Co7PtPd6 (P4/mmm) by MS2 → magnetic moment per atom 1.1 Bohr magnetons per atom
CoRuSi4 (R-3m), at 4 GPa by GGA-PBEsol → electronic density of states near the Fermi level (within about 0.2 eV) 0.351 states/eV per atom
B1 RbH, under biaxial strain of -0.75% in the (001) plane by PET-MAD-S 1.6 (machine-learned potential) (remark: without LO-TO splitting) → top zone-centre optical mode 462 cm^-1
NbCo2 (Fd-3m) by GGA-PBEsol → electronic density of states near the Fermi level (within about 0.2 eV) 1.564 states/eV per atom, arithmetic mean of the Voigt and Reuss shear moduli 130.4 GPa, modulus of elasticity (Hill average) 335.2 GPa, elastic constant C11 402.3 GPa, elastic constant C12 189.8 GPa, elastic constant C44 149.5 GPa [lab value: Young's modulus 290 GPa (nanoindentation)]
Hf7Sr2O16 (R-3), under biaxial strain of -2.25% in the (0001) plane by GGA-PBE → cell volume per atom 12 Å³/atom
Li9Ge4 (P6_3/mmc) by r2SCAN meta-GGA → calculated energy gap 0.0 eV
Zn2Mg2SeTe3 (R3m) by GGA-PBE → average electron effective mass 0.12 m0
Al2FeLa3O9 (P4/mmm), -3% (001) biaxial strain, out-of-plane dimension fixed by GGA-PBEsol → average nearest-neighbor distance ⟨d_NN⟩ 1.992 Å, minimum first-shell distance around La 2.588 Å, distance from La to its farthest first-shell neighbor 2.645 Å
InGa3N4 (P3m1) by PET-MAD-S 1.6 (machine-learned potential) → cell volume per atom 12 Å³/atom
GaSc2N3 (P-3m1), fixed Sc2InN3 cell by SCAN → calculated smallest direct gap 2.431 eV
W2HfN3 (P-3m1) by GGA-PBEsol → E_f -0.6 eV per atom
AlIn2Sb2As (P3m1) by GGA-PBE → calculated energy gap 0.0 eV